DFT results

formula; symmetry; measured; theory; V/N [Å^3/atom]
IrPtGeSi; Pmn21; -; PET-OMAD-S (machine-learned potential); 15.1
Si-III; -; volume = 18.26 Å³/atom (diffraction); DFT (r2SCAN); 18.4
TaNbO5; P2/m; -; PET-OMat-S (machine-learned potential); 18.2
ordered Sn0.5Si0.5S2; P-4m2; -; DFT (LDA); 21.7
ordered PdTe0.75S1.25; R3; -; PET-OMat-S (machine-learned potential); 20.1
ordered Sc0.5Ga0.5N; P2/m; -; DFT (PBEsol); 10.3
hexagonal InGaO3; P63/mmc; volume = 11.42 Å³/atom (diffraction); MACE-MPA-0+D3(BJ) (machine-learned potential); 11.8
Ga2ZrScGe2; Amm2; -; DFT (r2SCAN); 17.9
InY7O12; Pm; -; DFT (PBEsol); 13.3
Ta3Ti2HfN6; Pmm2; -; DFT (PBE); 10.6
WTi3CN; C2; -; DFT (PBE); 12.9
Sn4S5Te3; Cm; -; DFT (PBEsol); 26.4